[PET-OMat-S (machine-learned potential)] BCu3Ga2Ti3 [Amm2]: Hill shear modulus = 29.46 GPa, E_VRH = 81.66 GPa
[PET-OMAD-S (machine-learned potential)] Au2CuSn3 [Cmc2_1]: Hill shear modulus = 24.48 GPa, E_VRH = 66.91 GPa
[DFT-r2SCAN] cubic perovskite I3PbRb: Hill shear modulus = 7.34 GPa, E_VRH = 19.18 GPa, C11 = 40.63 GPa, C12 = 4.61 GPa, C44 = 3.61 GPa
[PET-OMAD-S (machine-learned potential)] ClNa: Hill shear modulus = 15.34 GPa, E_VRH = 38.25 GPa, C11 = 53.77 GPa, C12 = 10.94 GPa, C44 = 12.23 GPa, Voigt-Reuss-Hill Poisson ratio ν_VRH = 0.247 [lab value: shear modulus 14.5 GPa (rock salt, 300 K, Hill average of measured single-crystal elastic constants, Brillouin scattering), Young's modulus 39.96 GPa, C11 49.36 GPa, C12 12.4 GPa (single crystal, 298 K, adiabatic), C44 12.7 GPa (ClNa structure, 298 K, adiabatic), Poisson's ratio 0.25 (rock salt)]
[EAM (force field)] Al3Co [Pm-3m]: Hill shear modulus = 33.49 GPa, E_VRH = 88.07 GPa, C11 = 102.1 GPa, C12 = 67.89 GPa, C44 = 52.39 GPa, Voigt-Reuss-Hill Poisson ratio ν_VRH = 0.315
[PET-OMat-S (machine-learned potential)] Ag6InSn [P4/mmm]: Hill shear modulus = 12.61 GPa, E_VRH = 35.82 GPa, C11 = 99.79 GPa, C12 = 53.85 GPa, C13 = 71.34 GPa, C33 = 81.66 GPa
[MACE-MPA-0 (machine-learned potential)] AuGaSe2 [R3m]: Hill shear modulus = 8.09 GPa, E_VRH = 22.44 GPa, C11 = 74.63 GPa, C12 = 61.66 GPa, C13 = 10.82 GPa, C33 = 33.02 GPa
[MACE-MPA-0 (machine-learned potential)] SSeZn2 [R3m]: Hill shear modulus = 28.92 GPa, E_VRH = 75.13 GPa, ΔE (vs. P3m1 phase) = -2.09 meV atom⁻¹
[SevenNet-l3i5 (machine-learned potential)] AlCu2Ir [Cmmm]: Hill shear modulus = 59.27 GPa, E_VRH = 160.7 GPa, Voigt-Reuss-Hill Poisson ratio ν_VRH = 0.355, speed of sound (longitudinal, polycrystalline) = 4.962 km s⁻¹, transverse sound velocity vt of the polycrystalline aggregate = 2.350 km s⁻¹, Debye temperature from elastic constants = 331.5 K
[MACE-MPA-0 (machine-learned potential)] AsBrMg2 [R3m]: Hill shear modulus = 10.42 GPa, E_VRH = 28.04 GPa, C11 = 61.99 GPa, C12 = 35.75 GPa, C13 = 11.69 GPa, C33 = 43.34 GPa
[SevenNet-l3i5 (machine-learned potential)] β-N4Si3, relaxed from P63: Hill shear modulus = 114.7 GPa, E_VRH = 294.6 GPa, C11 = 385.4 GPa, C12 = 179.0 GPa, C13 = 105.4 GPa, C33 = 499.2 GPa [lab value: shear modulus 122 GPa (β), Young's modulus 304 GPa (β, ceramic, sintered), C11 438 GPa (β, gas-pressure sintered polycrystal, single-crystal constants derived from X-ray elastic constants via Kröner model, X-ray diffraction), C12 195 GPa (single crystal, Brillouin scattering), C13 127 GPa (single crystal, Brillouin scattering), C33 600 GPa (β)]
[PET-MAD-S 1.6 (machine-learned potential)] GeSi [Pmma]: Hill shear modulus = 47.86 GPa, E_VRH = 119.1 GPa